First-principles data

Compound; Space group; Case; Functional; Volume [Å³/atom]; expt.
HfO2; Pca21; +1% biaxial strain in the (001) plane; SevenNet-0 (machine-learned potential); 11; unstrained HfO2 (P21/c): volume = 11.53 Å³/atom (diffraction)
AlGaMgSe4; I-4; -; r2SCAN; 26; -
SrAl2ZrO6; P4/mmm; -; SCAN; 10; -
Na4O3Sn; Cc; -0.8% biaxial strain in the (100) plane; r2SCAN; 16; -
F3N3Pb2Zr2; Pmmm; -; PET-OMat-S (machine-learned potential); 15; -
ordered In0.75Ga0.25Se0.75S0.25; P3m1; -; PET-OMAD-S+D3(BJ) (machine-learned potential); 26; -
wurtzite boron nitride; -; +1.5% uniaxial strain along [0001]; MACE-MPA-0+D3(BJ) (machine-learned potential); 6; unstrained BN (F-43m): volume = 5.91 Å³/atom (diffraction)
galena (lead monosulfide); -; at 1.5 GPa; LDA; 24; PbS (Fm-3m) at ambient pressure: volume = 26.15 Å³/atom (diffraction)